Computed values

Experiment gives bulk PbS0.5Se0.5 (alloy, Fm-3m) a band gap of 0.33 eV (300 K). When the ordered PbS0.5Se0.5(11-20) surface (#166) (4.3 Å film) is calculated with revPBE, the calculated lowest direct bandgap is 1.847 eV.